First-principles data

tetragonal Ti4Y4Si3Ge (space group I4mm, No. 107) by DFT (PBEsol) → D(E) averaged from about 0.4 eV below to about 0.4 eV above E_F 1.084 states/eV per atom, G_Hill 49.50 GPa, Hill-averaged Young's modulus 126.7 GPa, highest Gamma-point phonon wavenumber of the calculated cell 312.2 cm-1, energy of mixing ΔE_mix (reference states: YTiGe and YTiSi, both in space group P4/nmm) -0.199 meV/atom, Poisson's ratio (Voigt–Reuss–Hill average) 0.279
Sc2SeTe2 (space group R-3m), +1.5% shear strain between [1-100] and [11-20] by r2SCAN+rVV10 → nearest-neighbor distance averaged over all atoms 2.820 angstrom, minimum distance from Sc to its nearest neighbors 2.813 angstrom, longest Sc bond length in the first coordination shell 2.883 angstrom
rhombohedral Ir2Nb3V3 (space group R32, No. 155) by HSE06 hybrid DFT → calculated band gap 0.00 eV
rhombohedral Ga2Zn2Pt2Sc (space group R-3m, No. 166) by DFT (PBEsol) → bulk elastic modulus 137 GPa
HgPbZn3S3Te2 (space group Cm) by DFT (PBEsol) → conduction-band effective mass 0.27 m₀
rhombohedral Cd5S4Se (space group R3m, No. 160), at 8 GPa by DFT (PBEsol) (remark: without LO-TO splitting) → highest-frequency Γ mode without LO–TO splitting 339 cm-1
rhombohedral Ga2Ag6Ca3Sr (space group R3m, No. 160) by r2SCAN meta-GGA → cell volume per atom 21.9 A^3/atom
NaLi2VO4 (space group I-42m) by LDA+U (remark: doubtful) → harmonic mean of the directional hole effective masses 3.140 m₀
tetragonal ZrO2, +1% biaxial strain in the (100) plane by GW (G0W0 from PBEsol) → calculated band gap 5.68 eV; vs measured: unstrained ZrO2 (tetragonal, P42/nmc): band gap = 5.8 eV
rhombohedral ScSr2SbO6 (space group R-3, No. 148) by HSE06 hybrid DFT → minimum optical phonon frequency ω_min at the Γ point (imaginary modes negative) 16.12 cm-1
monoclinic InNaCs2I4 (space group P2/m, No. 10) by mBEEF → formation energy per atom -1.42 eV atom⁻¹
tetragonal ZnNi3 (space group P4/mmm, No. 123) by HSE06 hybrid DFT → cell volume per atom 11.5 A^3/atom
orthorhombic AgLiY2Sr2Se6 (space group Amm2, No. 38) by DFT (PBEsol) → formation energy per atom -1.68 eV atom⁻¹
monoclinic Mo2VNb5 (space group C2, No. 5), -4.5% uniaxial strain along [100] by rVV10 → D(E) averaged from about 0.2 eV below to about 0.2 eV above E_F 0.957 states/eV per atom
hexagonal ZnTi2 (space group P-62m, No. 189) by DFT-LDA → calculated band gap 0.00 eV
Mg2VTaN4 (space group P2/m) by HSE06 hybrid DFT → magnetization M 0.25 μ_B/atom
rhombohedral MgCN2 (space group R-3m, No. 166) by GLLB-SC → calculated band gap 6.35 eV
orthorhombic Pd2MgCa2 (space group Immm, No. 71), +2.4% biaxial strain in the (001) plane by HSE06 hybrid DFT → cell volume per atom 23.7 A^3/atom
tetragonal Ba2Sb (space group I4/mmm, No. 139), -1% uniaxial strain along [110] by rMGGAC (remark: doubtful) → D(E) averaged from about 0.2 eV below to about 0.2 eV above E_F 0.396 states/eV per atom
rhombohedral ZrN (space group R3m, No. 160) by DFT (PBEsol) → cell volume per atom 12.0 A^3/atom; vs measured: ZrN (Fm-3m): volume = 11.99 Å³/atom (diffraction)
tetragonal Zn2SrP2 (space group I4/mmm, No. 139) by HSE06 hybrid DFT (remark: without LO-TO splitting) → highest-frequency Γ mode without LO–TO splitting 306 cm-1; vs measured: Zn2SrP2 (P-3m1): highest zone-centre phonon = 313 cm⁻¹ (film, Raman)
monoclinic HfPb2GeN4 (space group Cm, No. 8), on the lattice of Sn2HfGeN4 by r2SCAN meta-GGA → nearest-neighbor distance averaged over all atoms 1.979 angstrom, avg. NN distance at the Pb site (3 neighbors) 2.360 angstrom
In2Ga2As3Sb (space group P3m1), -0.5% biaxial strain in the (0001) plane by r2SCAN meta-GGA → ΔE vs. the undeformed cell 0.524 meV/atom, average in-plane stress (tensile positive) -0.626 GPa
tetragonal InBN2 (space group P-4m2, No. 115) by DFT (PBEsol) (remark: doubtful) → static dielectric constant 18.2